Calculated properties

| compound | symmetry | measured | functional | refractive index in HSE06 | birefringence in HSE06 |
|---|---|---|---|---|---|
| BaCa3Ti4O12 | I4mm | - | HSE06, on the structure from r2SCANh, of the electrons alone, at long wavelengths | 2.112 | 0.089 |
| K3Cu(CN)4 | No. 161 | refractive index 1.5215 (at 589 nm, 298 K) | HSE06, on the structure from r2SCAN+rVV10, of the electrons alone, at long wavelengths | 1.566 | 0.009 |
| FeTiO3 | P-1 | FeTiO3 (ilmenite, R-3): refractive index 2.7 (at 589 nm, in the basal plane) | HSE06, on the structure from r2SCAN+U, of the electrons alone, at long wavelengths | 2.296 | 0.171 |
| Al2GeS | I-42d | - | HSE06, on the structure from r2SCANh, of the electrons alone, at long wavelengths | 2.944 | 0.080 |
| NaErTi2O6 | No. 31 | - | HSE06, on the structure from r2SCANh, of the electrons alone, at long wavelengths | 2.226 | 0.093 |
| BaCo2(PO4)2 | No. 147 | - | HSE06, on the structure from r2SCAN+U, of the electrons alone, at long wavelengths | 1.612 | 0.004 |
| LiTaO2 | No. 194 | - | HSE06, on the structure from r2SCANh, of the electrons alone, at long wavelengths | 2.675 | 1.132 |
| mullite-type Bi2Ga4O9 | - | refractive index 2.089 (at 580 nm, least principal value, prism method) | HSE06, on the structure from r2SCANh, of the electrons alone, at long wavelengths | 2.014 | 0.060 |
| BaHgS2 | No. 26 | - | HSE06, on the structure from r2SCANh, of the electrons alone, at long wavelengths | 2.365 | 0.033 |
| ordered Mg0.5Hg0.5Se | No. 31 | - | HSE06, on the structure from r2SCANh, of the electrons alone, at long wavelengths | 2.502 | 0.087 |
| orthorhombic SnWO4 | - | - | HSE06, on the structure from r2SCANh, of the electrons alone, at long wavelengths | 2.410 | 0.222 |
| CaSiO3-walstromite | - | refractive index 1.61 (wollastonite, at 589 nm, anisotropic crystal), size of the birefringence 0.014 (wollastonite, triclinic, at 589 nm, natural mineral) | HSE06, on the structure from r2SCAN, of the electrons alone, at long wavelengths | 1.649 | 0.031 |
| DyCrTeO6 | P-31c | - | HSE06, on the structure from r2SCAN+U, of the electrons alone, at long wavelengths | 1.952 | 0.152 |
| CuTaO3 | No. 12 | - | HSE06, on the structure from r2SCANh, of the electrons alone, at long wavelengths | 2.060 | 0.125 |
| CoP2O6 | No. 15 | - | HSE06, on the structure from r2SCAN+U, of the electrons alone, at long wavelengths | 1.634 | 0.019 |
| RbKSbF5 | Cmcm | - | HSE06, on the structure from HSEsol, of the electrons alone, at long wavelengths | 1.492 | 0.052 |
| tetragonal CuCr2O4 | No. 141 | - | HSE06, on the structure from r2SCAN+U, of the electrons alone, at long wavelengths | 2.316 | 0.065 |
| AlTa2O6 | No. 14 | - | HSE06, on the structure from r2SCANh, of the electrons alone, at long wavelengths | 2.233 | 0.305 |
| Fe3CrV4O16 | No. 10 | - | HSE06, on the structure from r2SCAN+U, of the electrons alone, at long wavelengths | 2.170 | 0.060 |
| Ca2Si5N8 | No. 9 | - | HSE06, on the structure from r2SCAN, of the electrons alone, at long wavelengths | 1.980 | 0.026 |
| MgTiN2 | No. 166 | - | HSE06, on the structure from r2SCANh, of the electrons alone, at long wavelengths | 2.924 | 0.632 |
| Sc3Ga5O12 | No. 230 | - | HSE06, on the structure from r2SCANh, of the electrons alone, at long wavelengths | 1.973 | 0.000 |
| Sc3GaO6 | No. 148 | - | HSE06, on the structure from r2SCANh, of the electrons alone, at long wavelengths | 1.970 | 0.017 |
| Ag2S3 | No. 43 | - | HSE06, on the structure from HSEsol, of the electrons alone, at long wavelengths | 2.355 | 0.438 |